DFT results

DFT-r2SCAN gives PbCdS2 [#156] a ΔHf of -0.6 eV/atom.
DFT-PBEsol predicts that Li2ZrMoO4 [P-6m2] (+1.5% biaxial strain in the (0001) plane) (remark: doubtful) has a mean in-plane stress (negative in compression) of 4.596 GPa.
PET-OMat-S (machine-learned potential) gives VAuZn2 [#123] a bulk modulus K of 125 GPa.
PBE+D3(BJ) gives BiVAs2Br2 [#25] a V/N of 27 Å^3/atom.
DFT (LDA) predicts that ordered Si1.5Ge0.5C [#156] has a V/N of 13 Å^3/atom.
DFT-PBEsol predicts that ordered TiSi0.75Ge0.25 [#47] (ε_biax = -2% in the (010) plane) has a longest Si–neighbour distance in the first coordination sphere of 2.881 Å and a strain perpendicular to the (010) plane of 2.862 %.
r2SCAN+D3(BJ) predicts that Hf2CO2 [#139] has a theoretical density of 8.681 g/cm^3, a mean nearest-neighbour distance of 2.157 Å, a lattice parameter along the a axis of 4.123 Å, a c lattice constant of 9.023 Å and a ⟨dNN⟩ (O site, 4-fold coordination) of 2.345 Å.
DFT-PBE gives Cr3Si-type V3Ge a density of states N(E) averaged over approximately EF ± 0.2 eV of 1.469 states/eV per atom.
Experimentally, Fe (Im-3m) has a transverse speed of sound of 3200 m/s. Experimentally, Fe (phase not stated) has a longitudinal speed of sound of 5950 m/s (polycrystal, 293 K, isotropic, unbounded solid) and a Debye temperature of 453 K (32 to 95 K, calorimetric, fit over the temperature range). Experimentally, Fe (α, bcc, Im-3m) has a Poisson's ratio of 0.29. DFT-PBEsol gives Fe [#225] (remark: doubtful) a C44 of 274.1 GPa, a Hill-averaged Poisson ratio of 0.247, an isotropic aggregate VP of 7.865 km s⁻¹, a transverse wave speed cT in a polycrystalline solid of 4.561 km s⁻¹ and a Debye temperature (elastic) of 702.6 K.
MACE-MPA-0 (machine-learned potential) gives CuCNSe [#160] (remark: without LO-TO splitting) a highest Γ-point phonon frequency of 2205 1/cm.
PBE+U predicts that NaMgVO4 [Cmcm] has a net magnetic moment μ of 0.0 Bohr magnetons per atom.
GW (G₀W₀@PBE) predicts that BaMgSeTe [#160] has a calculated minimum vertical band gap of 2.671 eV.
Experimentally, TiAg (P4/mmm) has a volume of 17.17 Å³/atom (diffraction). WC predicts that TiAg [#221] has a V/N of 17 Å^3/atom.
DFT (LDA) gives HfTi2 [#12] a density of states N(E) averaged over approximately EF ± 0.2 eV of 1.157 states/eV per atom.
revTPSS gives LuYAl2O6 [#225] a V/N of 10 Å^3/atom.
DFT-PBEsol gives Cs2PdF6 [#225] (-2% axial strain in the [111] direction) an electron band mass of 3.08 m_e.